Simulation summary

- NaLiTi4O8 [F-43m]: DFT (PBEsol) mean atomic volume 11.0 Å^3/atom
- Sc3GaBAlN6 [Cm]: MACE-MPA-0 (machine-learned potential) mean atomic volume 11.7 Å^3/atom
- beta-GaSe [P63/mmc]: PET-OMat-S+D3(BJ) (machine-learned potential) mean atomic volume 24.6 Å^3/atom; vs experimental value: volume = 24.24 Å³/atom (diffraction)
- rhombohedral perovskite CsGeBr3: SevenNet-0 (machine-learned potential) mean atomic volume 39.2 Å^3/atom
- WMo2Si6 [C222]: r2SCAN meta-GGA mean atomic volume 13.3 Å^3/atom
- Ta4NbC5 [C2/m]: DFT (PBE) mean atomic volume 11.2 Å^3/atom
- Ni3Sn3Bi [Cm]: DFT (PBEsol) mean atomic volume 18.2 Å^3/atom
- fcc Ni: DFT (PBE) mean atomic volume 10.9 Å^3/atom; vs experimental value: volume = 10.94 Å³/atom (293 K, diffraction)
- TeO2 [P212121]: DFT (PBEsol) mean atomic volume 14.9 Å^3/atom; vs experimental value: volume = 15.23 Å³/atom (diffraction)
- Na2PdAs2 [Cmcm]: PET-MAD-S 1.6+D3(BJ) (machine-learned potential) mean atomic volume 21.5 Å^3/atom
- InAlSe3 [R32]: DFT (PBEsol) mean atomic volume 22.8 Å^3/atom
- Cd4TeSe3 [P-43m]: r2SCAN meta-GGA mean atomic volume 30.4 Å^3/atom
- Ta2HfNbCo6Ga2 [P3m1]: MACE-MPA-0 (machine-learned potential) mean atomic volume 13.5 Å^3/atom
- PtAu [P4/mmm]: SevenNet-l3i5 (machine-learned potential) mean atomic volume 16.7 Å^3/atom
- altaite (PbTe): PET-OMAD-S (machine-learned potential) mean atomic volume 33.4 Å^3/atom; vs experimental value: volume = 33.61 Å³/atom (298 K, diffraction)
- SnMoO5 [Pmc21]: r2SCAN meta-GGA mean atomic volume 15.9 Å^3/atom
- TaSiAs [P4/nmm]: PET-OMat-S (machine-learned potential) mean atomic volume 16.3 Å^3/atom; vs experimental value: volume = 16.03 Å³/atom (diffraction)
- Y4NiPt3Sb4 [P-43m]: r2SCAN+rVV10 mean atomic volume 22.9 Å^3/atom
- Pb2ZrTiO6 [Pmm2]: DFT (PBE) mean atomic volume 14.4 Å^3/atom
- C3Si3N8 [Pm]: DFT-LDA mean atomic volume 8.1 Å^3/atom
- Nb3VC2 [P3m1]: PET-OMAD-S (machine-learned potential) mean atomic volume 13.0 Å^3/atom
- CoNiSe4 [P2/m]: DFT (PBEsol) mean atomic volume 16.9 Å^3/atom
- Ru2TeSe3 [P21]: PET-OMat-S (machine-learned potential) mean atomic volume 19.1 Å^3/atom
- Mg3Bi [Pm-3m]: DFT (PBEsol) mean atomic volume 23.7 Å^3/atom
- GeBiSbTe4 [R3m]: r2SCAN+rVV10 mean atomic volume 31.8 Å^3/atom
- WSSe [P-3m1]: PBE+D3(BJ) mean atomic volume 18.6 Å^3/atom
- Na2WO4 [Fd-3m]: LAK mean atomic volume 13.3 Å^3/atom; vs experimental value: volume = 13.59 Å³/atom (298 K, diffraction)
- CaCl2 [Fm-3m]: PET-OMAD-S (machine-learned potential) mean atomic volume 24.2 Å^3/atom; vs experimental value: CaCl2 (Pnnm): volume = 28.09 Å³/atom (diffraction)
- Cd2TeS [P-4m2]: DFT (PBEsol) mean atomic volume 29.2 Å^3/atom
- TiVO4 [Cmmm]: MACE-MPA-0 (machine-learned potential) mean atomic volume 10.6 Å^3/atom
- wurtzite GaAs [P63mc]: PW91 mean atomic volume 23.9 Å^3/atom; vs experimental value: GaAs (F-43m): volume = 22.59 Å³/atom (diffraction)
- Se2S [C2]: PET-OMAD-S+D3(BJ) (machine-learned potential) (remark: doubtful: it relaxed to a cell whose proportions differ from the given one's by over 8%) mean atomic volume 21.3 Å^3/atom